SrMgZnGe2 [I-4m2, #119] by r2SCAN (remark: metallic, and in good metals electrons carry most of the heat) → bulk over shear modulus 1.53, longitudinal sound speed 4.62 km/s, transverse sound speed 2.73 km/s, mean sound speed 3.03 km/s, Debye temperature 323 K, minimum lattice thermal conductivity 0.72 W/(m K)
SrIr2GeSi [I4mm, #107] by r2SCAN (remark: metallic, and in good metals electrons carry most of the heat) → bulk over shear modulus 1.32, longitudinal sound speed 4.60 km/s, transverse sound speed 2.82 km/s, mean sound speed 3.11 km/s, Debye temperature 351 K, minimum lattice thermal conductivity 0.82 W/(m K)
Y4GeO8 [Pnma] by r2SCAN → bulk over shear modulus 2.26, longitudinal sound speed 6.32 km/s, transverse sound speed 3.33 km/s, mean sound speed 3.73 km/s, Debye temperature 466 K, minimum lattice thermal conductivity 1.3 W/(m K)
MnPd2Pt8 [C2/m, #12] by r2SCAN (remark: metallic, and in good metals electrons carry most of the heat) → bulk over shear modulus 3.28, longitudinal sound speed 4.27 km/s, transverse sound speed 1.99 km/s, mean sound speed 2.24 km/s, Debye temperature 270 K, minimum lattice thermal conductivity 0.75 W/(m K)
Zr6RuAl2 [P-62m, #189] by r2SCAN (remark: metallic, and in good metals electrons carry most of the heat) → bulk over shear modulus 2.10, longitudinal sound speed 5.37 km/s, transverse sound speed 2.90 km/s, mean sound speed 3.24 km/s, Debye temperature 351 K, minimum lattice thermal conductivity 0.83 W/(m K)
Zr10IrSb5 [I422, #97] by r2SCAN (remark: metallic, and in good metals electrons carry most of the heat) → bulk over shear modulus 2.20, longitudinal sound speed 4.95 km/s, transverse sound speed 2.63 km/s, mean sound speed 2.94 km/s, Debye temperature 314 K, minimum lattice thermal conductivity 0.73 W/(m K)
La3Ir2Pt2Ge4 [Immm] by r2SCAN (remark: metallic, and in good metals electrons carry most of the heat) → bulk over shear modulus 2.51, longitudinal sound speed 4.27 km/s, transverse sound speed 2.18 km/s, mean sound speed 2.44 km/s, Debye temperature 264 K, minimum lattice thermal conductivity 0.63 W/(m K)
Y2AlB2 [Cmmm, #65] by r2SCAN (remark: metallic, and in good metals electrons carry most of the heat) → bulk over shear modulus 1.28, longitudinal sound speed 6.69 km/s, transverse sound speed 4.13 km/s, mean sound speed 4.56 km/s, Debye temperature 533 K, minimum lattice thermal conductivity 1.3 W/(m K)
CuNb(PO4)2 [P21/m, #11] by r2SCAN → bulk over shear modulus 1.27, longitudinal sound speed 4.60 km/s, transverse sound speed 2.85 km/s, mean sound speed 3.15 km/s, Debye temperature 404 K, minimum lattice thermal conductivity 1.1 W/(m K)
YMgCu [C2/m] by r2SCAN (remark: metallic, and in good metals electrons carry most of the heat) → bulk over shear modulus 2.95, longitudinal sound speed 4.36 km/s, transverse sound speed 2.11 km/s, mean sound speed 2.37 km/s, Debye temperature 253 K, minimum lattice thermal conductivity 0.61 W/(m K)
LaRhAs [P-6m2, #187] by r2SCAN → bulk over shear modulus 3.66, longitudinal sound speed 4.32 km/s, transverse sound speed 1.93 km/s, mean sound speed 2.18 km/s, Debye temperature 231 K, minimum lattice thermal conductivity 0.58 W/(m K)
Sr2CaLaS4 [P2/m, #10] by r2SCAN+rVV10 (remark: metallic, and in good metals electrons carry most of the heat) → bulk over shear modulus 1.60, longitudinal sound speed 5.47 km/s, transverse sound speed 3.20 km/s, mean sound speed 3.55 km/s, Debye temperature 359 K, minimum lattice thermal conductivity 0.76 W/(m K)
Péligot's salt (KCrO3Cl) by r2SCAN → bulk over shear modulus 2.19, longitudinal sound speed 3.19 km/s, transverse sound speed 1.70 km/s, mean sound speed 1.90 km/s, Debye temperature 212 K, minimum lattice thermal conductivity 0.52 W/(m K)
Gd2S3-type Y2O3 by r2SCAN → bulk over shear modulus 2.10, longitudinal sound speed 6.60 km/s, transverse sound speed 3.56 km/s, mean sound speed 3.98 km/s, Debye temperature 506 K, minimum lattice thermal conductivity 1.4 W/(m K) [measured: Y2O3 (Ia-3): longitudinal speed of sound = 6.876 km/s (polycrystal, 99.99% dense, ultrasonic pulse-echo), transverse speed of sound = 3.67 km/s (polycrystal, 99.99% dense, ultrasonic pulse-echo); Y2O3 (bixbyite, Ia-3): Debye temperature = 460 K]
BaPtCuGa5 [Imm2, #44] by r2SCAN (remark: metallic, and in good metals electrons carry most of the heat) → bulk over shear modulus 1.81, longitudinal sound speed 3.90 km/s, transverse sound speed 2.20 km/s, mean sound speed 2.45 km/s, Debye temperature 272 K, minimum lattice thermal conductivity 0.64 W/(m K)
TeSe [P1, #1] by r2SCAN+rVV10 → bulk over shear modulus 1.64, longitudinal sound speed 2.70 km/s, transverse sound speed 1.56 km/s, mean sound speed 1.74 km/s, Debye temperature 166 K, minimum lattice thermal conductivity 0.33 W/(m K)
CaAgScF6 [P42nm, #102] by r2SCAN → bulk over shear modulus 4.12, longitudinal sound speed 4.90 km/s, transverse sound speed 2.10 km/s, mean sound speed 2.37 km/s, Debye temperature 284 K, minimum lattice thermal conductivity 0.82 W/(m K)
Zn2AlAsO6 [C2/c, #15] by r2SCAN → bulk over shear modulus 2.61, longitudinal sound speed 7.13 km/s, transverse sound speed 3.59 km/s, mean sound speed 4.02 km/s, Debye temperature 554 K, minimum lattice thermal conductivity 1.7 W/(m K)
H-type La2Si2O7 by r2SCAN → bulk over shear modulus 2.74, longitudinal sound speed 6.10 km/s, transverse sound speed 3.02 km/s, mean sound speed 3.39 km/s, Debye temperature 424 K, minimum lattice thermal conductivity 1.2 W/(m K)
W5Mo [Cmmm, #65] by r2SCAN (remark: metallic, and in good metals electrons carry most of the heat) → bulk over shear modulus 2.01, longitudinal sound speed 5.42 km/s, transverse sound speed 2.97 km/s, mean sound speed 3.31 km/s, Debye temperature 392 K, minimum lattice thermal conductivity 1.0 W/(m K)
La3Nb2N6 [I4/mmm, #139] by r2SCAN (remark: metallic, and in good metals electrons carry most of the heat) → bulk over shear modulus 1.99, longitudinal sound speed 6.37 km/s, transverse sound speed 3.50 km/s, mean sound speed 3.90 km/s, Debye temperature 468 K, minimum lattice thermal conductivity 1.2 W/(m K)
SrLaPt10 [Pmmm, #47] by r2SCAN (remark: metallic, and in good metals electrons carry most of the heat) → bulk over shear modulus 2.43, longitudinal sound speed 4.21 km/s, transverse sound speed 2.17 km/s, mean sound speed 2.43 km/s, Debye temperature 273 K, minimum lattice thermal conductivity 0.68 W/(m K)
Ca6FeN5 [P63/mcm, #193] by r2SCAN → bulk over shear modulus 2.16, longitudinal sound speed 6.70 km/s, transverse sound speed 3.58 km/s, mean sound speed 4.00 km/s, Debye temperature 464 K, minimum lattice thermal conductivity 1.2 W/(m K)
SrRhCu [Imma] by r2SCAN (remark: metallic, and in good metals electrons carry most of the heat) → bulk over shear modulus 2.68, longitudinal sound speed 4.21 km/s, transverse sound speed 2.10 km/s, mean sound speed 2.35 km/s, Debye temperature 265 K, minimum lattice thermal conductivity 0.67 W/(m K)
Mg3RhGa [Cmcm, #63] by r2SCAN (remark: metallic, and in good metals electrons carry most of the heat) → bulk over shear modulus 2.00, longitudinal sound speed 5.33 km/s, transverse sound speed 2.92 km/s, mean sound speed 3.26 km/s, Debye temperature 370 K, minimum lattice thermal conductivity 0.91 W/(m K)
rocksalt SrS by r2SCAN+rVV10 → bulk over shear modulus 1.51, longitudinal sound speed 5.30 km/s, transverse sound speed 3.15 km/s, mean sound speed 3.48 km/s, Debye temperature 345 K, minimum lattice thermal conductivity 0.71 W/(m K)
Sc3MgPt4 [P4/mmm] by r2SCAN (remark: metallic, and in good metals electrons carry most of the heat) → bulk over shear modulus 3.52, longitudinal sound speed 4.18 km/s, transverse sound speed 1.90 km/s, mean sound speed 2.14 km/s, Debye temperature 247 K, minimum lattice thermal conductivity 0.67 W/(m K)
Ba2Pd3AuGe4 [P-4m2, #115] by r2SCAN (remark: metallic, and in good metals electrons carry most of the heat) → bulk over shear modulus 2.80, longitudinal sound speed 3.74 km/s, transverse sound speed 1.84 km/s, mean sound speed 2.07 km/s, Debye temperature 221 K, minimum lattice thermal conductivity 0.53 W/(m K)
TmAu [Cmcm, #63] by r2SCAN (remark: metallic, and in good metals electrons carry most of the heat) → bulk over shear modulus 5.93, longitudinal sound speed 2.98 km/s, transverse sound speed 1.10 km/s, mean sound speed 1.25 km/s, Debye temperature 132 K, minimum lattice thermal conductivity 0.36 W/(m K)
SrLa2Si6 [P6/mmm, #191] by r2SCAN (remark: metallic, and in good metals electrons carry most of the heat) → bulk over shear modulus 3.47, longitudinal sound speed 4.73 km/s, transverse sound speed 2.16 km/s, mean sound speed 2.43 km/s, Debye temperature 259 K, minimum lattice thermal conductivity 0.64 W/(m K)
CrPSe3S [C2/m, #12] by r2SCAN+rVV10 → bulk over shear modulus 1.65, longitudinal sound speed 3.58 km/s, transverse sound speed 2.07 km/s, mean sound speed 2.30 km/s, Debye temperature 243 K, minimum lattice thermal conductivity 0.54 W/(m K)
MgZn4Al2 [I4/mmm, #139] by r2SCAN (remark: metallic, and in good metals electrons carry most of the heat) → bulk over shear modulus 2.83, longitudinal sound speed 4.77 km/s, transverse sound speed 2.34 km/s, mean sound speed 2.62 km/s, Debye temperature 310 K, minimum lattice thermal conductivity 0.83 W/(m K)